First-principles data

| formula | symmetry | case | theory | remark | result | expt. |
|---|---|---|---|---|---|---|
| CoSnZn | Amm2, #38 | - | DFT-r2SCAN | - | N(E) within ~0.4 eV of EF 0.588 states/eV per atom | - |
| Zr2CoNiGe2 | P21/c | 2 + 2 superlattice | SevenNet-0 (machine-learned potential) | - | cell volume per atom 15.8 Å^3/atom | - |
| C2GeSi2Sn | I-4m2, #119 | m/n superlattice, m = 1, n = 1 | DFT-PBEsol | - | cell volume per atom 15.8 Å^3/atom | - |
| CoNiPd2Pt2 | P2_1/m, #11 | m/n superlattice, m = 2, n = 2 | EAM (force field) | - | bulk modulus K 226 GPa | - |
| AsIn3P2 | I-4m2, #119 | - | DFT-r2SCAN | - | cell volume per atom 26.6 Å^3/atom | - |
| SrCaMgPAs | Cmc21 | - | MACE-MPA-0 (machine-learned potential) | - | cell volume per atom 25.8 Å^3/atom | - |
| PbSe2Sn | R3m, #160 | - | MS-B86bl | - | cell volume per atom 29.8 Å^3/atom | - |
| HfTiFe3As2 | R3m | 1 + 1 superlattice | DFT-r2SCAN | - | cell volume per atom 13.5 Å^3/atom | - |
| ClPrS | P4/nmm, #129 | - | DFT-PBEsol | - | formation energy per atom -2.12 eV atom⁻¹ | - |
| NiZn3 | I4/mmm, #139 | - | SCAN | doubtful: it includes the strain energy of another functional's geometry | formation energy per atom -0.16 eV atom⁻¹ | - |
| AlBaHSn | P3m1, #156 | - | r²SCAN+D3(BJ) | - | calculated band gap 0.91 eV | - |
| Co4HfZn | F-43m, #216 | - | DFT (LDA) | - | calculated band gap 0.00 eV | - |
| Co4FeGa2Zn | P4/mmm, #123 | - | DFT-PBEsol | - | G_Hill 87.87 GPa; Young's modulus (Voigt–Reuss–Hill average) 230.9 GPa; C11 364.2 GPa; C12 82.44 GPa; C13 175.8 GPa; C33 261.7 GPa | - |
| AlGaN2 | P3m1, #156 | m/n superlattice, m = 1, n = 1 | r²SCAN+D4 | - | hole effective mass (harmonic mean over directions) 0.689 m_0 | - |
| Cs2BaSrSb2 | Pccm | 1 + 1 superlattice | DFT-HSE06 | - | mean Ba–neighbor distance (4 nearest neighbors) 3.472 Å | - |
| Cu4GdSc | Pmma, #51 | m/n superlattice, m = 1, n = 1 | PET-OMat-S (machine-learned potential) | - | formation energy per atom -0.23 eV atom⁻¹ | - |
| MoSe4Zr | Cm, #8 | - | GFN1-xTB (tight binding) | - | N(E) within ~0.4 eV of EF 0.759 states/eV per atom | - |
| CsSbSr | P4/nmm, #129 | - | DFT-PBEsol | - | cell volume per atom 46.3 Å^3/atom | - |
| NiO2 | - | freestanding sheet, two stacked monolayers, same orientation, oxygen above deeper-lying oxygen | TASK | - | E_vac − E_CBM 6.94 eV | - |
| GeO6SiSr2 | P4/mmm, #123 | m/n superlattice, m = 1, n = 1 | LC-ωPBE | - | median of the optical transition energies 18.97 eV | - |
| CuNi3RhTa | R3m, #160 | - | DFT-PBEsol | - | formation energy per atom -0.26 eV atom⁻¹ | - |
| AlB2-type HfB2 | P6/mmm | - | DFT-r2SCAN | - | cell volume per atom 9.9 Å^3/atom | volume 9.90 Å³/atom (diffraction) |
| AgInSSe | P3m1, #156 | m/n superlattice, m = 3, n = 3 | DFT-PBEsol | - | D_calc 6.796 g/cc; mean NN distance 2.716 Å; lattice parameter a 3.846 Å; lattice parameter c 19.10 Å; mean Se–neighbor distance (6 nearest neighbors) 2.773 Å; mean S–neighbor distance (6 nearest neighbors) 2.692 Å | - |
| As2BiLa2Pd2Rh2Sb | P2_1/m, #11 | m/n superlattice, m = 2, n = 2 | DFT-PBEsol | - | calculated band gap 0.00 eV | - |
| Sc2Se3 | - | freestanding sheet, two stacked monolayers, same orientation, selenium above deeper-lying selenium | r²SCAN+D3(BJ) | - | E_vac − E_CBM 4.93 eV | - |
| Co4Rh | C2/m, #12 | - | DFT-PBEsol | - | formation energy per atom 0.07 eV atom⁻¹ | - |
| AgCu2Pt | P2/m, #10 | m/n superlattice, m = 1, n = 1 | rSCAN | - | N(E) within ~0.4 eV of EF 0.340 states/eV per atom | - |
| Cu3Sn | I4/mmm, #139 | - | vdW-DF-C09 | - | N(E) within ~0.4 eV of EF 0.256 states/eV per atom | - |
| CsCu2RbSSe | Cm, #8 | m/n superlattice, m = 2, n = 2 | PET-MAD-S 1.6 (machine-learned potential) | - | bulk modulus K 17 GPa | - |
| MnFeCoGa | Pmm2 | 2 + 2 superlattice | DFT-r2SCAN | - | mean NN distance 2.479 Å | - |
| Al2Mg2Si | P2/m, #10 | - | DFT-PBEsol | - | bulk modulus K 64 GPa | - |
| Pt5In | Cmmm | - | DFT-r2SCAN | - | lattice parameter a 4.025 Å; length of lattice vector b 12.01 Å; lattice parameter c 3.958 Å; D_calc 18.93 g/cc; mean NN distance 2.795 Å; mean In–neighbor distance (12 nearest neighbors) 2.829 Å | - |